crystal	symmetry	system	theory	remark	result	experiment
AgAu<sub>2</sub>Sn	F-43m, No. 216	-	RPBE	-	lowest optical phonon at the zone centre (negative if imaginary) 80.24 cm⁻¹	-
SnGeTe2	Cm	-	r²SCAN	-	theoretical smallest direct gap 0.362 eV	-
KNa7Mn2O6	C2/m	-	r²SCAN	-	magnetic moment 0.0 μB per atom	-
TaMoSe<sub>3</sub>Te	-	2D slab, ε<sub>biax</sub> = +2% in plane	LDA	doubtful	work function 5.7 eV	-
MnBi2Te4	R-3m	-	PET-OMat-S+D3(BJ) (machine-learned potential)	not the ground state	volume 31 Å³ per atom	volume = 31.69 Å³/atom (diffraction)
zincblende mercuric selenide	F-43m, No. 216	ε<sub>biax</sub> = +2.4% in the (111) plane, all other strains zero	PBEsol	-	lowest optical phonon at the zone centre (negative if imaginary) 109.3 cm⁻¹	-
TiTe<sub>2</sub> (titanium ditelluride)	-	2D slab	PBE	-	work function 4.9 eV	-
W<sub>2</sub>MoGeSi<sub>5</sub>	Cm, No. 8	-	SevenNet-l3i5 (machine-learned potential)	-	bulk modulus 211 GPa	-
IrAl5	R-3c	-	revPBE	-	density of states within about 0.4 eV of the Fermi level 0.420 states/eV per atom	-
sulvanite-type Cu3TaS4	P-43m	-	PBEsol	without LO-TO splitting	highest zone-center phonon 414 cm⁻¹	Cu3TaS4 (P-43m): highest zone-centre phonon = 413 cm⁻¹ (nanostructure, Raman)
Mn<sub>3</sub>Sn	P6<sub>3</sub>/mmc, No. 194	ε<sub>biax</sub> = +1.6% in the (0001) plane, all other strains zero	PBEsol	-	magnetic moment 1.3 μB per atom	-
SnTi<sub>5</sub>N<sub>8</sub>	R-3m, No. 166	-	MACE-MPA-0 (machine-learned potential)	-	shear modulus (Hill average) 77.96 GPa; Young's modulus (Hill average) 208.1 GPa; elastic constant C11 330.9 GPa; elastic constant C12 158.4 GPa; elastic constant C13 138.6 GPa; elastic constant C33 353.6 GPa	-
ordered W<sub>0.5</sub>Mo<sub>0.5</sub>O<sub>3</sub>	P4mm, No. 99	-	r²SCAN	without LO-TO splitting	highest zone-center phonon 1029 cm⁻¹	-
TaMnB2	Amm2	-0.75% biaxial strain in the (010) plane	PBEsol	-	lattice constant a 3.003 Å; lattice constant b 3.175 Å; lattice constant c 8.081 Å; density 11.10 g/cm³; mean distance to the nearest neighbour 2.028 Å; shortest distance from B to its first shell of neighbours 1.785 Å	-
Au2In	I4/mmm	-	MACE-MPA-0 (machine-learned potential)	-	bulk modulus 92 GPa	-
RbLiNb2O6	R32	-	PBEsol	-	volume 12 Å³ per atom	-